DFT results

| compound | space group | case | theory | remark | result | experiment |
|---|---|---|---|---|---|---|
| cubic Y$_{2}$V$_{2}$O$_{7}$ | #227 | Mo$_{\mathrm{Y}}$, site fraction 1/8 | DFT (PBEsol) | - | density of states N(E) averaged over approximately E$_{F}$ ± 0.4 eV 0.429 states/eV per atom; spin polarization P close to the Fermi level 96.59 %; total spin moment per cell 11 μ_B; largest on-site spin moment 1.259 μ_B | - |
| orthorhombic Zn$_{3}$S$_{2}$Te | #44 | neutral v$_{\mathrm{Te}}$, 30-atom supercell, referenced to the pure elements | HSE06 hybrid DFT | doubtful: it includes the strain energy of another functional's geometry | defect formation enthalpy ΔH$_{f}$ 2.62 eV | - |
| hexagonal KPbP | #186 | (11$\bar{2}$0) slab, d$_{slab}$ = 8.3 Å | DFT (PBEsol) | - | E$_{vac}$ − E$_{VBM}$ 3.06 eV | - |
| rock salt cupric oxide | - | - | vdW-DF-C09 | - | density of states N(E) averaged over approximately E$_{F}$ ± 0.4 eV 0.716 states/eV per atom; polycrystalline shear modulus in the Voigt-Reuss-Hill approximation 53.13 GPa; Young's modulus (Voigt–Reuss–Hill average) 146.6 GPa; elastic tensor component C$_{11}$ 281.3 GPa; elastic tensor component C$_{12}$ 164.1 GPa; elastic tensor component C$_{44}$ 49.77 GPa | CuO (C2/c): shear modulus 47 GPa (polycrystal, measured elastic data extrapolated to full density), Young's modulus 125 GPa (polycrystal, measured elastic data extrapolated to full density) |
| MoRuIrO6 | P3m1 | - | DFT (PBEsol) | - | density of states N(E) averaged over approximately E$_{F}$ ± 0.4 eV 0.339 states/eV per atom; spin polarization P close to the Fermi level -14.91 %; largest on-site spin moment 1.245 μ_B | - |
| tetragonal CaRh$_{2}$Ge$_{2}$ | #139 | (100) slab, d$_{slab}$ = 8.2 Å | DFT (PBEsol) | - | density of states N(E) averaged over approximately E$_{F}$ ± 0.2 eV 0.424 states/eV per atom | - |
| antiferrodistortive strontium titanate | - | Ge$_{\mathrm{Ti}}$, site fraction 1/8 | HSE06 hybrid DFT | - | computed largest gap near E$_{F}$ 3.434 eV; computed E$_{gap}$ (HOMO-LUMO) 3.434 eV | undoped SrTiO3 (perovskite, I4/mcm): band gap 3.26 eV (single crystal, 3 K, optical absorption) |
| SnSb3 | R-3m | (0001) surface, 11.0 Å film | r²SCAN-L | - | vacuum work function 4.53 eV | - |
| hexagonal Zr$_{5}$Sb$_{3}$As | #193 | - | rev-vdW-DF2 | - | density of states N(E) averaged over approximately E$_{F}$ ± 0.4 eV 0.575 states/eV per atom | - |
| nickel orthosilicate spinel | - | - | PBEsol+DMFT | - | maximum dynamically screened moment of a d shell in the paramagnetic state 1.876 μ_B; max. d-shell μ$_{inst}$ 1.909 μ_B | - |
| monoclinic Na$_{2}$Cd$_{2}$PSb | #8 | - | r2SCAN meta-GGA | - | average volume per atom 24.7 Å^3/atom | - |
| tetragonal Ag$_{2}$Al | #129 | (100) slab, d$_{slab}$ = 8.6 Å | PET-OMat-S (machine-learned potential) | - | specific surface energy 0.90 J/m^2 | - |
| tetragonal Sc$_{4}$PS$_{4}$ | #87 | (110) slab, d$_{slab}$ = 17.3 Å | HSE06 hybrid DFT | - | density of states N(E) averaged over approximately E$_{F}$ ± 0.2 eV 0.254 states/eV per atom | - |
| orthorhombic Nb$_{5}$Si$_{2}$P | #69 | neutral P$_{\mathrm{Si}}$, 32-atom simulation cell | r²SCAN+D3(BJ) | - | density of states N(E) averaged over approximately E$_{F}$ ± 0.4 eV 0.499 states/eV per atom | - |
| MgSc3Ni2 | P4/mmm | - | DFT-LDA | - | density of states N(E) averaged over approximately E$_{F}$ ± 0.2 eV 0.758 states/eV per atom | - |
| hexagonal Mo$_{2}$Ru$_{3}$Ni$_{3}$ | #187 | Ag$_{\mathrm{Ru}}$, site fraction 1/9 | r2SCAN meta-GGA | - | substitutional energy 1.55 eV | - |